Simulation summary

We ran AM05 on ordered Sc0.5Al0.5N (Pmc21) (remark: doubtful: it includes the strain energy of another functional's geometry) and found that its formation enthalpy is -1.5 eV/atom.
We ran MS-B86bl on HfZrCSi(110) (P4/mmm) (t_film = 7.5 Å) (remark: doubtful) and found that its vacuum work function is 4.5 eV.
When RbZnAuTe2 (Cmme) is calculated with hybrid DFT (HSE06) (remark: doubtful), the electron effective mass is 0.37 mₑ.
When MnP-type RhSb(001) (t_film = 15.8 Å) is calculated with vdW-DF3-opt1, the vacuum work function is 4.7 eV.
When Cu substituting for Ge in Fe13Ge3 (Pm-3m) (1 in 6) is calculated with PBEsol+DMFT, the largest local d moment surviving at long times in the paramagnet is 2.399 Bohr magnetons and the largest instantaneous d-shell magnetic moment is 2.643 Bohr magnetons.
When the point defect In(Sn) in Zr3Sn (Pm-3m) (1/8 substitution) is calculated with hybrid DFT (HSE06), the average DOS within approximately ±0.4 eV of the Fermi level is 0.864 states/eV per atom.
We ran DFT (r2SCAN) on MgRh3In2(110) (P4/mmm) (t_film = 9.0 Å) and found that its average DOS within approximately ±0.2 eV of the Fermi level is 0.558 states/eV per atom.
We ran r2SCAN+SOC on CaPdCuGa(11-20) (R3m) (t_film = 8.6 Å) and found that its vacuum work function is 3.9 eV.
When BaI4 (P-1) is calculated with optB88-vdW (remark: doubtful: it includes the strain energy of another functional's geometry), the formation enthalpy is -1.7 eV/atom.
When Hf5TaW2C8 (P2/m) is calculated with MACE-MPA-0 (machine-learned potential), the isotropic aggregate V_S is 3.918 km s⁻¹ and the θ_D^el is 569.5 K.
We ran DFT-LDA on Rh3Cu4(110) (I4/mmm) (t_film = 3.8 Å) and found that its vacuum work function is 5.2 eV.
We ran DFT-LDA on TaNiRh (C2) and found that its average DOS within approximately ±0.4 eV of the Fermi level is 0.628 states/eV per atom.
When CrMnO2F2 (Cmmm) is calculated with PBEsol+DMFT, the largest local d moment surviving at long times in the paramagnet is 3.937 Bohr magnetons and the largest instantaneous d-shell magnetic moment is 3.998 Bohr magnetons.
When WIr8 (I4/mmm) is calculated with hybrid DFT (HSE06), the average DOS within approximately ±0.2 eV of the Fermi level is 0.542 states/eV per atom.
We ran HISS on the point defect C(i)^{×} in Ti3PtC2 (P63/mmc) (periodic cell with 48 atoms) and found that its average DOS within approximately ±0.4 eV of the Fermi level is 0.338 states/eV per atom.
When Cd2ZnSe3 (P3m1) is calculated with hybrid DFT (HSE06), the theoretical largest energy gap near the Fermi level is 1.591 eV and the theoretical energy gap between occupied and unoccupied states is 1.591 eV. In experiments on Cd2ZnSe3 (alloy, P63mc), the band gap is 1.99 eV (295 K, photoluminescence).